First-principles data

compound & symmetry & case & functional & incompressibility [GPa] & measured \\
\hline
TiWPd₂Si₂ & #11 & - & PET-OMat-S (machine-learned potential) & 189 & - \\
Pt₈GaGe₂ & #71 & - & r2SCAN meta-GGA & 207 & - \\
MnFeIn & #62 & - & r2SCAN meta-GGA & 99 & - \\
La₂PtNi₃ & #166 & at the lattice parameters of Ca₂PtNi₃ & GGA-PBEsol & 177 & - \\
rock-salt neptunium monotelluride & - & - & DFT-LDA & 74 & bulk modulus = 62 GPa \\
Pt₃Au₂Ga₂ & #166 & - & r2SCAN meta-GGA & 163 & - \\
CoNiAg2 & P-6m2 & - & EAM (force field) & 134 & - \\
Hf₂CrNi & #123 & - & GGA-PBEsol & 154 & - \\